crystal; space group; system; functional; remark; calculated direct band gap [eV]; measured
gallium aluminum nitride GaAlN2; R3m, no. 160; -; GGA-PBE; -; 2.543; -
chalcopyrite CuAlS2; -; -; HSE; -; 3.123; band gap = 3.5 eV (chalcopyrite, direct)
Au2O; Pn-3m; -; HSE06+D3(BJ); -; 1.148; -
2H-SiC; P6_3mc, no. 186; (0001) biaxial strain, ε = +1%; HSE; -; 4.973; unstrained SiC (3C, F-43m): smallest direct gap = 6.0 eV (298 K)
ScSbTe3; C2/m; -; r2SCAN+D3(BJ)-ATM; doubtful: the gap is so narrow that the bands may be crossed or inverted; 0.504; -
lanthanum yttrium oxide LaYO3; P3m1, no. 156; [11-20] axis strained uniaxially by +1%; GGA-PBEsol; -; 4.332; -
beta-BiI; -; -; HSE; -; 1.235; band gap = 0.12 eV (at 316 K, by angle-resolved photoemission, on a single crystal)
ScTaO4; I-4m2; -1.5% uniaxial strain along [100]; HSE; -; 4.476; -
LaYLu2O6; R32; on the lattice of LaYSc2O6; HSE; -; 5.921; -
BPS4; I222, no. 23; (001) biaxial strain, ε = +3.6%; PBEsol+D3; -; 1.681; unstrained BPS4 (alloy, Ibam): band gap = 3.3 eV (UV-vis-NIR spectroscopy)
GeSe; -; 2D slab; LDA; -; 0.875; -
SnSSe; P3m1, no. 156; (0001) biaxial strain, ε = -2.4%; rev-vdW-DF2; doubtful: the gap is so narrow that the bands may be crossed or inverted; 0.589; -
SnGeSeTe; Pmn21; -0.75% uniaxial strain along [100]; HSE06@PBE; -; 0.904; -
indium aluminum oxide InAlO3; R3c, no. 161; -; PBE0@PBE; -; 4.751; -
Pb2SnI6; P-3m1; +3% biaxial strain in the (0001) plane; HSE06@PBE; -; 2.521; -
MgCdZn2Si2O8; C2, no. 5; (010) biaxial strain, ε = -1.5%; SCAN; -; 3.278; -
PbHfSi2O8; Imm2; -; TASK; -; 2.493; -
Li6AsO5Cl; F-43m, no. 216; +2.25% biaxial strain in (001), no Poisson relaxation; GGA-PBEsol; -; 3.636; -
sodium copper sulfide Na2Cu4S3; C2/m, no. 12; (010) biaxial strain, ε = +1.2%; HSE; -; 0.705; -
tausonite (SrTiO3); -; +1.5% biaxial strain in (111), no Poisson relaxation; GGA-PBE; -; 2.149; unstrained SrTiO3 (perovskite, Pm-3m): smallest direct gap = 3.75 eV (ellipsometry)
magnesium hafnium oxide Mg3Hf2O7; Cmc2_1, no. 36; (001) biaxial strain, ε = +1.5%; PBE0@PBE; -; 6.670; -
strontium hafnium tin oxide Sr2HfSnO6; P4/mmm, no. 123; -; HSEsol; -; 4.317; -
magnesium cadmium zinc oxide Mg3CdZn2O6; P3m1, no. 156; at 2.5 gigapascals; HSE06@PBE; -; 3.334; -
Lu2Si2O7; C2/m; +1% biaxial strain in the (001) plane; HSE06@PBE; -; 6.513; unstrained Lu2Si2O7 (C2/m): optical gap = 7.15 eV (10 K, exciton peak in synchrotron VUV luminescence excitation)